Calculated properties

## CsKAu2F8 (Imm2), constrained to the CsRbAu2F8 lattice
DFT-HSE06 results
theoretical energy band gap: 4.86 eV

## HgMg4S2Te3 (R3m)
MS0 results
remark: doubtful: it includes the strain energy of another functional's geometry
E_form: -1.00 eV/atom

## MgHgZn2Se4 (R3m)
DFT-PBEsol results
Debye temperature from elastic constants: 211.5 K

## SrTlB2O6 (R-3)
MACE-MPA-0 (machine-learned potential) results
average volume per atom: 13.6 Å³ per atom

## Ag10PtAu (Fmmm)
EAM (force field) results
minimum optical phonon frequency ω_min at the Γ point (imaginary modes negative): 46.04 1/cm

## TiPtS3Se (P3m1)
optPBE-vdW results
minimum optical phonon frequency ω_min at the Γ point (imaginary modes negative): 15.46 1/cm

## Zr2WV3 (R-3m)
rev-vdW-DF2 results
average volume per atom: 16.8 Å³ per atom

## C15 TaCr2, uniaxial [111] strain of +1%
DFT-HSE06 results
minimum optical phonon frequency ω_min at the Γ point (imaginary modes negative): 153.0 1/cm

## CdAl4Sb4Se (R3m)
DFT-PBEsol results
remark: without LO-TO splitting
highest phonon wavenumber at q = 0 (without LO–TO splitting): 358 1/cm

## RbHgF (P4/nmm)
B3PW91 results
theoretical energy band gap: 2.65 eV

## Ga3P2Sb (I-4m2), +0.8% biaxial strain in the (001) plane
mBJ results
theoretical minimum direct band gap: 1.248 eV
expt.: Ga3P2Sb (alloy, F-43m): band gap 1.7 eV (film, spectroscopic ellipsometry)

## Sc2InN (R-3m)
HISS results
near-Fermi-level density of states (DOS, window half-width ≈ 0.2 eV): 0.389 states/eV per atom
average electron speed at the Fermi level: 5.995 10⁵ m/s

## Na7TaO6 (R3)
optB88-vdW results
E_form: -2.07 eV/atom

## BaZnGe (P63/mmc)
DFT (LDA) results
E_form: -0.51 eV/atom

## Zr3NbGa2C2 (P3m1), constrained to the Zr3NbAl2C2 lattice
DFT-HSE06 results
near-Fermi-level density of states (DOS, window half-width ≈ 0.2 eV): 0.247 states/eV per atom

## Pt2CuGa (Fmmm)
DFT (LDA) results
theoretical energy band gap: 0.00 eV

## RbKAu4P2 (I-4)
GW (G₀W₀@r2SCAN) results
theoretical energy band gap: 0.95 eV

## Ga2AlN2As (P3m1), pressure: 6 GPa
WC results
near-Fermi-level density of states (DOS, window half-width ≈ 0.4 eV): 0.154 states/eV per atom

## BeAg2PbTe4 (I-42m)
PET-OMAD-S (machine-learned potential) results
remark: without LO-TO splitting
highest phonon wavenumber at q = 0 (without LO–TO splitting): 470 1/cm

## InAsS4 (I-4)
DFT-r2SCAN results
electron effective mass: 0.88 m0

## Ta5As2P3 (P-6m2)
PET-OMat-S (machine-learned potential) results
arithmetic mean of the Voigt and Reuss shear moduli: 119.0 GPa
polycrystalline Young's modulus (Hill): 294.2 GPa
elastic stiffness constant C11: 272.3 GPa
elastic stiffness constant C12: 113.5 GPa
elastic stiffness constant C13: 135.0 GPa
elastic stiffness constant C33: 396.2 GPa

## Ge5Si3C2 (R3m)
DFT-PBEsol results
minimum optical phonon frequency ω_min at the Γ point (imaginary modes negative): 53.46 1/cm

## AlGa3P4 (P3m1), [0001], [1-100] shear strain component = +1.8%
r2SCAN0 results
theoretical energy band gap: 3.01 eV

## Hf2ZrSe2Te4 (P3m1), uniaxial [11-20] strain of +1.6%
DFT (LDA) results
average volume per atom: 26.5 Å³ per atom

## Sr3ZnO4 (Cmmm)
DFT-PBEsol results
remark: without LO-TO splitting
highest phonon wavenumber at q = 0 (without LO–TO splitting): 487 1/cm

## Mg2PN3 (Cmc21)
DFT-PBEsol results
remark: without LO-TO splitting
highest phonon wavenumber at q = 0 (without LO–TO splitting): 985 1/cm

## MgZnGeSe4 (I-4)
DFT-r2SCAN results
average volume per atom: 26.1 Å³ per atom

## TiMg2 (P6/mmm)
EAM (force field) results
minimum optical phonon frequency ω_min at the Γ point (imaginary modes negative): -93.48 1/cm

## potassium niobium oxide (KNbO3) (R-3)
optB86b-vdW results
theoretical minimum direct band gap: 4.008 eV

## Ca2VO3 (Immm), uniaxial [010] strain of +1.6%
DFT-r2SCAN results
highest zone-center phonon frequency of the computed cell: 502.3 1/cm
highest spin moment of any atom: 2.338 μ_B
strain energy: 2.462 meV atom⁻¹
uniaxial tensile stress (negative in compression): 3.906 GPa

## Pb6S2SeTe3 (C2/m)
DFT-PBEsol results
average volume per atom: 29.8 Å³ per atom

## CsTl2InCl6 (R3)
DFT-PBEsol results
remark: without LO-TO splitting
highest phonon wavenumber at q = 0 (without LO–TO splitting): 257 1/cm